First-principles data

BaInAlSe4 [#125] by r2SCAN+rVV10, without spin-orbit coupling, over all directions => CBM effective mass 0.31 m0
Y2IrGa8 [P4/mmm], (112) surface by r2SCAN meta-GGA => surface formation energy 1.07 J/m²
Hf3SiC [#63], dilute Al solute by r2SCAN meta-GGA => E_sol(Al) -0.20 eV, enthalpy of solution of Al at saturation 0.31 eV, relaxation volume of the Al solute 3.6 Å³
La2Ru3Ge5 [Ibam], (101) surface by RPBE => RPBE adsorption energy of CO -2.06 eV
GdOs2Al2B [#123] by r2SCAN meta-GGA => crystallographic density D_x 10.36 g/cm³, energy above the convex hull of competing phases 15 meV per atom, E_coh 6.17 eV atom⁻¹, DOS at the Fermi level 0.35 per eV per atom
ZrGa2 [#141] by BEEF-vdW => cell volume per atom 18.2 Å3/atom; vs experimental value: ZrGa2 (Cmmm): volume = 17.69 Å³/atom (diffraction)
Mg5CdS6 [P31m] by r2SCAN, averaged at 300 K, over all directions => ⟨m_h*⟩ 2.04 m0
Sr3BiN [#194], neutral N vacancy defect, under nitrogen-rich conditions by r2SCAN meta-GGA => formation enthalpy 2.88 eV
Al24VB7N32 [#1] by r2SCAN meta-GGA => heat of formation -1.35 eV atom⁻¹
Ag2MgSiTe4 [#82] by r2SCAN+rVV10 => crystallographic density D_x 5.26 g/cm³, energy above the convex hull of competing phases 18 meV per atom, E_coh 3.18 eV atom⁻¹
Hf5TaC6 [#12] by r2SCAN meta-GGA => modulus of elasticity in shear 210 GPa, E 498 GPa
CuGe12Si16P3 [#1], interstitial Ni by r2SCAN meta-GGA (remark: with the framework broken) => Ni binding energy (one added atom) -0.21 eV
Sb4TeS2 [#166] by r2SCAN+D4 => modulus of elasticity in shear 19 GPa, E 49 GPa
ordered W0.875Mo0.125 [#123] by r2SCAN meta-GGA => average surface energy of the equilibrium crystal shape 3.59 J/m², Wulff area ratio A_{hkl}/A_total for the dominant form 33.2 %, ECS flatness 1, Wulff shape elongation 1.01, equilibrium crystal shape (ECS) sphericity Ψ 0.96, energy of formation of a 5 nm nanocrystal 0.443 eV atom⁻¹
Ru4Ir3 (01-12) surface [#166] by r2SCAN meta-GGA => electron work function 5.09 eV
K4Hf5O12 (20-23) surface [#164] by r2SCAN meta-GGA => surface formation energy 1.13 J/m²